DFT results

We ran OFR2 on rhombohedral In2Y2S [R-3m] (+2% biaxial strain in the (0001) plane, other dimensions held) and found that its DOS within ~0.2 eV of E_F is 0.636 states/eV per atom.

When half-Heusler TiCoSb [F-43m] (-3% uniaxial strain along [110]) is calculated with sX-LDA, the calculated E_g (direct) is 1.774 eV.

When Ca3S2Se [Immm] is calculated with DFT-PBEsol, the V/N is 23.4 Å³ per atom.

When RbBaAgVSe4 [I-4] is calculated with hybrid DFT (HSE06), the V/N is 30.6 Å³ per atom.

We ran r2SCAN+rVV10 on tetragonal NaK2AsBr2Cl4 [I4/mmm] and found that its calculated band-gap energy is 3.09 eV.

We ran HISS on BaAg2Sn2 [I4/mmm] and found that its V/N is 27.1 Å³ per atom. Experiment gives it a volume of 26.26 Å³/atom (diffraction).

We ran r2SCAN+rVV10 on Nb3Se2Te4 [P3m1] (at 4 GPa) and found that its DOS within ~0.2 eV of E_F is 0.933 states/eV per atom.

We ran HSE06+D3 on ClF [P21/c] (at 1.5 GPa) and found that its longest Cl–neighbour distance in the first coordination sphere is 1.626 Å.

We ran hybrid DFT (HSE06) on tetragonal HgNa2SiS4 [I-42m] (on the lattice of Ag2HgSiS4) and found that its calculated E_g (direct) is 2.851 eV.

When trigonal Ga2Tl2S3Te [P3m1] is calculated with DFT (r2SCAN), the calculated E_g (direct) is 0.427 eV.

When cubic GaAuYMg [F-43m] is calculated with DFT (r2SCAN), the calculated band-gap energy is 0.00 eV.

We ran DD-PBE0 on monoclinic ZrHfLa2O7 [Cm] (at 5 GPa) and found that its calculated E_g (direct) is 4.856 eV.

We ran DFT (r2SCAN) on tetragonal PbCs2Cl2Br2 [I4/mmm] and found that its hole effective mass m_h* harmonically averaged over directions is 0.413 m0.

When rhombohedral VB2 (vanadium diboride) [R-3m] is calculated with vdW-DF3-opt1, the DOS within ~0.2 eV of E_F is 0.197 states/eV per atom.

When CuAl2-type NiTa2 [I4/mcm] (+3% biaxial strain in the (001) plane, other dimensions held) is calculated with DFT-PBEsol (remark: without LO-TO splitting), the highest Γ-point phonon frequency is 335 cm-1.

When tetragonal Cd2AsI [I-42d] is calculated with rev-vdW-DF2, the calculated E_g (direct) is 0.519 eV.